r²SCAN gives tetragonal AlRh<sub>4</sub>Mn<sub>2</sub>Ge in P4/mmm, #123 a largest site-resolved magnetic moment of 3.85 μ_B, a saturation magnetisation μ_0M_s of 0.98 T, an absolute spin polarisation at the Fermi level of 44 % and a min(E<sub>non</sub>-FM) − E<sub>FM</sub> of 100 meV per magnetic atom.
r²SCAN predicts that tetragonal LiBO<sub>2</sub> in P4<sub>1</sub>2<sub>1</sub>2, #92 has a D<sub>calc</sub> of 2.85 g/cm3, an energy relative to competing phases of 17 meV per atom and a cohesive energy of the solid of 5.91 eV per atom. Experimentally, LiBO2 (P21/c) has a density of 2.18 g/cm³.
r²SCAN+U predicts that orthorhombic Mn<sub>3</sub>CoO<sub>4</sub> in Cmmm, #65 has a formation enthalpy of -1.78 eV per atom.
HSE06 gives orthorhombic Ta<sub>2</sub>SrO<sub>6</sub> in Cmcm, #63 a calculated band gap of 3.96 eV. When Ta2SrO6 (Pnma) is measured, the band gap is 4.4 eV (powder, diffuse-reflection absorption spectroscopy).